Simulation summary

Task: estimate the r2SCAN+rVV10 result for Rb2Se4SiZn (space group I-42m).
Answer: net magnetic moment 0.00 μB/atom

Q: What does DFT (r2SCAN) give for YAu3Zn2 (space group P-3m1)?
A: The net magnetic moment is 0.00 μB/atom.

Task: estimate the r2SCAN+rVV10 result for a (001)-oriented AuO4V surface (space group P2_1/m).
Answer: semilocal ionisation energy 8.65 eV and semilocal electron affinity 7.47 eV

Q: What does DFT (r2SCAN) give for C4CrTi3 (space group Cmmm) (remark: the magnetic order is undecided)?
A: The net magnetic moment is 0.22 μB/atom.

Q: What does DFT (r2SCAN) give for KYMnO4 (space group Pbcm) (remark: the magnetic order is undecided)?
A: The net magnetic moment is 0.43 μB/atom.

Q: What does hybrid DFT (HSE06) give for KNbO2 (space group P6_3/mmc)?
A: The computed band gap is 1.84 eV.

Task: estimate the DFT (r2SCAN) result for HfLuN4Ta (space group P2_1/c).
Answer: formation energy -1.73 eV/atom

Task: estimate the DFT (r2SCAN) result for a (001)-oriented Ru2Si2Sr surface (space group I4/mmm).
Answer: surface energy 1.11 J/m2

Task: estimate the DFT (r2SCAN) result for CuSb2Zr (space group Pmmn).
Answer: net magnetic moment 0.00 μB/atom

Task: estimate the DFT (r2SCAN) result for DyRuB2 (space group Pnma).
Answer: density 9.58 g/cm³, energy above competing phases -3 meV/atom and states at Fermi level 0.63 per eV per atom

Task: estimate the r2SCAN+rVV10 result for Cu2S (space group P43212).
Answer: formation energy -0.20 eV/atom
In experiments on Cu2S (phase not stated), the formation enthalpy is -79 kJ/mol (298 K).

Q: What does r2SCAN+rVV10 give for BiGaHf2O16Ti4 (space group P-1)?
A: The computed band gap is 2.48 eV.

Q: What does DFT (r2SCAN) give for BiMg2O6Sc (space group R3)?
A: The formation energy is -2.49 eV/atom.

Task: estimate the DFT (r2SCAN) result for a (0001)-oriented KNbO6Te surface (space group P312) (remark: may be polar).
Answer: surface energy 0.84 J/m2

Q: What does hybrid DFT (HSE06) give for CdFe15Ge7O32Ti (space group Cm)?
A: The formation energy is -1.72 eV/atom.

Q: What does r2SCAN+rVV10 give for Hg2In8S13Se3Sn (space group R3m)?
A: The net magnetic moment is 0.00 μB/atom.

Q: What does hybrid DFT (HSE06) give for LaRbSe2 (space group R-3m)?
A: The computed least direct gap is 3.38 eV and the computed band gap with spin-orbit coupling is 2.85 eV.

Task: estimate the DFT (r2SCAN) result for Al2CoOs (space group Fm-3m).
Answer: mean energy of a set of vacancies 1.81 eV

Task: estimate the DFT (r2SCAN) result for Ga2NTa3 (space group P4_132).
Answer: formation energy -0.62 eV/atom

Task: estimate the r2SCAN+rVV10 result for Ge4Se14Y5 (space group P-1).
Answer: net magnetic moment 0.00 μB/atom

Q: What does DFT (r2SCAN) give for a (310)-oriented Co16Ge12MoNb15Si4 surface (space group I-43m) (without spin polarization)?
A: The surface energy is 2.79 J/m2.

Task: estimate the DFT (PBEsol) result for the (131) surface of VPtB3 (space group Cmcm).
Answer: work function 5.04 eV

Q: What does DFT (PBEsol) give for corundum-type In2S3?
A: The bulk modulus is 80 GPa.
In experiments on In2S3 (I41/amd), the bulk modulus is 63 GPa (powder, high-pressure X-ray diffraction).

Task: estimate the DFT (r2SCAN) result for the (001) surface of Ca7Ta16TeO48 (space group I4/mmm) (remark: may be polar).
Answer: surface energy 1.15 J/m2